Calculated properties

SnSO4 (space group Pnma) / HSE06 hybrid DFT / theoretical energy band gap 5.25 eV
AgLiSiS3 (space group Cc) / HSE06 hybrid DFT / theoretical energy band gap 3.56 eV
GaBP2 (space group I-42d) / HSE06 hybrid DFT / theoretical energy band gap 1.65 eV
CuAsO2 (space group Pbcm) / HSE06 hybrid DFT / theoretical energy band gap 2.95 eV
GaPt4Mn3 (space group I4/mmm) / r2SCAN meta-GGA / theoretical energy band gap 0.00 eV
HgAg2GeSe4 (space group I-4) / HSE06 with spin-orbit coupling / theoretical energy band gap 0.71 eV
BiB3O6 (space group C2) / DD-RSH-CAM with spin-orbit coupling / theoretical energy band gap 6.30 eV; vs measured: band gap = 4.55 eV (single crystal)
Pt4CuCs7Br8Cl16 (space group Cm) / HSEsol / theoretical energy band gap 1.94 eV
Sc7As3S6 (space group P-31m) / HSE06 hybrid DFT / theoretical energy band gap 0.39 eV
Be2GeSiN4 (space group I-4) / evGW0 / theoretical energy band gap 5.56 eV
Cu7Sn6 (space group R32) / r2SCAN meta-GGA / theoretical energy band gap 0.00 eV
CdCsP (space group Cmcm) / HSE06 hybrid DFT / theoretical energy band gap 1.20 eV